We ran r2SCAN on Zn3STeSe (Cc) and found that its static dielectric constant is 10. When monoclinic Au2In2SeS3 (Cm) is calculated with SCAN (remark: doubtful: it includes the strain energy of another functional's geometry), the formation energy per atom is -0.5 eV/atom. We ran PET-MAD-S 1.6 (machine-learned potential) on cubic MgRuTe (F-43m) and found that its wavenumber of the lowest-lying optical phonon at the Brillouin zone centre (negative if imaginary) is 162.2 cm^-1. We ran r2SCAN on TiAu2 (I4/mmm) and found that its N(E) within ~0.2 eV of EF is 0.454 states/eV per atom, its avg. Fermi velocity vF is 3.344 10⁵ m/s, its degree of spin polarisation around EF is 44.19 % and its maximum atom-resolved spin moment is 0.484 μ_B. We ran r2SCAN on tetragonal TiIrCoGe (I-4m2) (-1% [001] uniaxial strain) and found that its wavenumber of the lowest-lying optical phonon at the Brillouin zone centre (negative if imaginary) is 117.7 cm^-1. When MgPd2Ag (P4/mmm) is calculated with r2SCAN, the mass density is 9.068 g/cm3, the avg. NN distance rNN is 2.712 Å, the lattice constant a is 3.098 Å, the unit-cell parameter c is 6.582 Å and the average nearest-neighbor distance at the 12-coordinate Ag site is 2.900 Å. When monoclinic Cs2SrMg2S4 (C2/m) is calculated with optB86b-vdW, the calculated minimum vertical band gap is 2.673 eV. We ran MACE-MPA-0 (machine-learned potential) on monoclinic CsNaIn2O2 (Cm) and found that its wavenumber of the lowest-lying optical phonon at the Brillouin zone centre (negative if imaginary) is 46.98 cm^-1. When tetragonal YHfZr2N (P4/mmm) (using the ScHfZr2N cell parameters) is calculated with HSE06, the calculated band gap is 0.0 eV. When monoclinic CuAl (P2/m) is calculated with r²SCAN+SOC, the mean atomic volume is 13 Å3/atom. When CuAl (C2/m) is measured, the volume is 14.03 Å³/atom (diffraction). When trigonal ordered Sn0.5Ge0.5 (P3m1) ((11-20) biaxial strain, ε = +0.75%) is calculated with GFN1-xTB (tight binding), the mean atomic volume is 29 Å3/atom. When monoclinic NaLa2TaO6 (P21/c) is calculated with r2SCAN, the static dielectric constant is 26. We ran HSE06 on ZrPtGa (P63/mmc) (+0.75% uniaxial strain along [11-20]) and found that its mean atomic volume is 17 Å3/atom. When BaLu2Se4 (Fd-3m) is calculated with r²SCAN+D3(BJ)-ATM, the wavenumber of the lowest-lying optical phonon at the Brillouin zone centre (negative if imaginary) is 44.08 cm^-1, the ε∞ (isotropic average) is 5.260, the zero-frequency electronic refractive index (directional average) is 2.293 and the extraordinary minus ordinary refractive index is 0.000. We ran Stillinger-Weber (force field) on trigonal Cd3SSeTe (P3m1) and found that its mean atomic volume is 29 Å3/atom. We ran r2SCAN on trigonal Rh2Ga2Ge (P-3m1) and found that its ab-plane electron-phonon resistivity at 300 K is 29.25 μΩ cm, its e-ph resistivity at 300 K (I ∥ c) is 47.95 μΩ cm, its dimensionless electron–phonon coupling λel-ph is 0.954 and its conduction-electron mean free path at 300 K is 3.223 nm. When trigonal TiSi3C4 (P3m1) (at a pressure of 7.5 GPa) is calculated with PET-OMAD-S (machine-learned potential), the directionally averaged lattice thermal conductivity κL at 300 K is 141.5 W/m·K, the lattice contribution to the thermal conductivity normal to the c axis at 300 K is 181.9 W/m·K, the lattice thermal conductivity in the c direction at 300 K is 60.69 W/m·K and the average κL at 300 K (isotopically pure) is 160.6 W/m·K. When BaZrP2 (R-3m) is calculated with GAM, the formation energy per atom is -0.6 eV/atom. We ran TM on RhSn2 (I4/mcm) (+2% biaxial strain in the (001) plane) and found that its mean atomic volume is 20 Å3/atom. As measured, unstrained RhSn2 (I4/mcm) has a volume of 19.25 Å³/atom (diffraction). We ran HSE06 on monoclinic Fe3Co2Ni (P2/m) (remark: doubtful: the cell isn't fully relaxed) and found that its N(E) within ~0.4 eV of EF is 0.287 states/eV per atom, its degree of spin polarisation around EF is -21.53 % and its maximum atom-resolved spin moment is 3.411 μ_B. We ran HSE06+D3(BJ) on monoclinic SnPtS3Se (Cm) and found that its B0 is 48 GPa. When trigonal Ge2PtS2Te (P3m1) is calculated with HSEsol+SOC, the calculated band gap is 0.0 eV. When RbKS (F-43m) is calculated with LDA, the electron effective mass m* is 0.32 m₀. We ran PBEsol on YCo3NiSn (P2/m) and found that its N(E) within ~0.4 eV of EF is 1.302 states/eV per atom, its degree of spin polarisation around EF is -42.12 %, its arithmetic mean of the Voigt and Reuss shear moduli is 67.89 GPa, its VRH Young's modulus is 175.0 GPa, its highest zone-center phonon frequency of the computed cell is 314.0 cm^-1 and its maximum atom-resolved spin moment is 0.943 μ_B.